Simulation summary

| compound | space group | system | functional | remark | result | experiment |
|---|---|---|---|---|---|---|
| La3TaS7 | P63 | - | DFT-HSE06 | - | calculated Eg^dir 2.40 eV | - |
| CdMg2Cs2S4 | Ibam, No. 72 | Ag_{Cd} | the study of a defect (r2SCAN+rVV10, along one configuration coordinate) | - | width of the acceptor-related luminescence band at room temperature 0.41 eV; Huang-Rhys factor of the defect 17.6 | - |
| Ti4Sb3O2 | P4/mmm, No. 123 | - | DFT-r2SCAN | - | modulus of rigidity 28 GPa; modulus of elasticity in tension 76 GPa | - |
| Ac3AlSe6 | Cmc21 | - | DFT-HSE06 | - | calculated Eg^dir 2.86 eV; calculated energy gap including spin-orbit interaction 2.82 eV | - |
| GaLiSiTeS3 | P1, No. 1 | - | DFT-HSE06 | - | calculated energy gap 3.44 eV | - |
| Pb2MgZn7Sn2O8 | P1 | no spin | r2SCAN+rVV10 | - | atomic volume 15.4 Å³ per atom | - |
| AlMo6Si | Pm-3, No. 200 | - | DFT-r2SCAN | - | enthalpy of formation -0.30 eV/atom | - |
| Ca2RuH6 | Fm-3m | - | r2SCAN+rVV10 | - | density 3.40 g/cm³; energy above the lowest-energy combination of other phases -257 meV atom⁻¹; atomization energy per atom 3.52 eV/atom | density = 3.32 g/cm³ (fluorite-type metal lattice) |
| TiIn3Mn3SbO12 | P213, No. 198 | - | r2SCAN+U | - | lowest antisite pair formation energy -0.09 eV | - |
| Hf3TaWSi3N | P6322 | (0001) surface | DFT-r2SCAN | - | vacuum work function 3.82 eV | - |
| AlGa2Ge3As3O18(10-10) | P321, No. 150 | - | band alignment in G0W0 (on r2SCAN's bands) | - | IP (G0W0) 9.79 eV; electron affinity χ of the lowest-energy surface from G_0W_0 6.49 eV | - |
| V2SnI6(11-20) | R3m, No. 160 | - | r2SCAN+rVV10 | - | E_surf 0.42 J/m^2 | - |
| alpha-quartz silica | P3221, No. 154 | - | DFT-r2SCAN | - | atomic volume 12.6 Å³ per atom | volume = 12.55 Å³/atom (diffraction) |
| FeBa2S4 | P21/m, No. 11 | - | r2SCAN+rVV10 | - | density 4.23 g/cm³; energy above the lowest-energy combination of other phases 25 meV atom⁻¹; atomization energy per atom 4.73 eV/atom; density of states at the Fermi energy 0.29 per eV per atom | - |
| V6BiGdO18 | P1, No. 1 | - | DFT-r2SCAN | the magnetic order is undecided | maximum local magnetic moment 6.89 Bohr magnetons; μ_0M_s 0.21 T; magnetic energy difference ΔE = E_other − EFM (lowest-energy other order) 0.0 meV per magnetic atom | - |
| cubic La2O3 | Ia-3 | ion: Cu, by: interstitial, directions: 1 | HSE06 (on a learned potential's structures, which DFT didn't relax again where its forces were small, with any size correction from that potential's own relaxations, and in HSE06's lattice) | - | copper interstitial migration energy along the most favorable pathway (HSE06) 1.35 eV | - |